DFT results

When a sheet of SnPtSe4 [C2/m] (1 layer) is calculated with PBE+D3(BJ), the theoretical Eg (direct) is 1.252 eV.
When a sheet of 4H-PbI2 [P63mc] (2 layers) is calculated with PBE0@PBE, the theoretical Eg (direct) is 3.877 eV. When PbI2 (P63mc) is measured, the optical gap is 2.58 eV (nanostructure, 3 layers, 3 nm, 4 K, exciton photoluminescence peak wavelength).